Simulation summary

According to Stillinger-Weber (force field), CdZn2S3 in P3m1 ((0001) biaxial strain, ε = -1.6%) has a mean atomic volume of 21 Å³/atom.

According to r2SCAN, BiCoS3 in P4mm (+1% uniaxial strain along [001]) has a density of states within about 0.2 eV of the Fermi energy of 0.747 states/eV per atom.

At the PBE level, TiCr2Ge6 in C222 ((001) biaxial strain, ε = -3%) shows a mean atomic volume of 14 Å³/atom.

At the PET-OMat-S (machine-learned potential) level, Cu2GaBiSe4 in I-4 (remark: without LO-TO splitting) shows an ω_max(Γ) of 210 cm⁻¹.

According to r2SCAN, AuTe2I in Pmma (remark: doubtful) has a density of states within about 0.2 eV of the Fermi energy of 0.097 states/eV per atom.

At the MACE-MPA-0 (machine-learned potential) level, Al2AsSb in Cm (Cm chemical order, 50% hetero-pairs) shows a bulk modulus B of 61 GPa.

At the LDA level, Co2Cu2InAl in P-6m2 (remark: doubtful: it includes the strain energy of another functional's geometry) shows an enthalpy of formation of 0.0 eV atom⁻¹.

According to PBE+D3(BJ), MoReS3Se in P3m1 ((0001) biaxial strain, ε = +1%) has a mean atomic volume of 18 Å³/atom.

According to SevenNet-l3i5 (machine-learned potential), Ti3NbC4 in P-43m (under uniaxial strain of +2% in the [110] direction) has a ΔE vs. the undeformed cell of 2.148 meV/atom and a uniaxial tensile stress (negative in compression) of 2.523 GPa.

At the PBE+U level, AgAuNi2O4 in P6_3/mmc shows a cell parameter a of 3.018 Å and a lattice constant c of 24.35 Å.

According to LDA (VWN), ZrTiMo2Si4 in Pmm2 (under uniaxial strain of -1% in the [001] direction) has a density of states within about 0.2 eV of the Fermi energy of 0.604 states/eV per atom.

At the r2SCAN level, B2NP in P3m1 ((11-20) biaxial strain, ε = +1%) shows a theoretical minimum direct band gap of 0.895 eV.

According to PBE, Mg5ZnO6 in C2/m (+2% (001) biaxial strain, out-of-plane dimension fixed) has an average electron effective mass of 0.31 m_0.

According to PBEsol, Na4SeSO8 in F222 (-1.2% uniaxial strain along [100]) has a ΔE vs. the undeformed cell of 0.368 meV/atom and a uniaxial tensile stress (negative in compression) of -0.743 GPa.

According to PET-MAD-S 1.6 (machine-learned potential), Ge3SnSe2Te2 in Pmmm (remark: without LO-TO splitting) has an ω_max(Γ) of 158 cm⁻¹.

At the PBE level, Hf2VS6 in P-3m1 shows a largest local spin magnetic moment μ_spin of 1.410 Bohr magnetons.

According to GFN1-xTB (tight binding), 3R-MoSSe in R3m (+3% uniaxial strain along [11-20], other dimensions held) (remark: without LO-TO splitting) has an ω_max(Γ) of 357 cm⁻¹. In the lab, MoSSe (P3m1) shows a highest zone-centre phonon of 442 cm⁻¹ (film, 1 layer, 10 K, Raman).

According to vdW-DF-C09, Re2S3Te in P3m1 has a net spin moment of 0.0 μB/atom.

At the vdW-DF-cx level, GeSiO4 in P321 (remark: doubtful) shows a hole effective mass mh* harmonically averaged over directions of 2.093 m_0.

According to LDA, tetragonal silicon(IV) sulfide ((001) biaxial strain, ε = +0.75%) (remark: without LO-TO splitting) has an ω_max(Γ) of 545 cm⁻¹. In the lab, unstrained SiS2 (bulk chain structure of edge-sharing tetrahedra, Ibam) shows a highest zone-centre phonon of 630 cm⁻¹ (Raman).

At the PBE level, BaSnS2 in R-3m shows a bulk modulus B of 48 GPa.

At the PBE level, Dy2CoGe2 in C2/m shows an enthalpy of formation of -0.8 eV atom⁻¹.

According to PBEsol, Ca2GeO4 in P21/c (on the lattice of Ca2SiO4) has a modulus of rigidity (Hill average) of 37.87 GPa, a VRH-averaged elastic modulus E of 101.3 GPa, a Hill-averaged Poisson ratio of 0.337, a longitudinal acoustic velocity (polycrystalline average) of 6.318 km s⁻¹ and a S-wave velocity of the polycrystalline material of 3.132 km s⁻¹.

At the PBE+D3 level, Ga4SeS3 in P3m1 ((0001) biaxial strain, ε = +1.6%) shows an average electron effective mass of 0.16 m_0.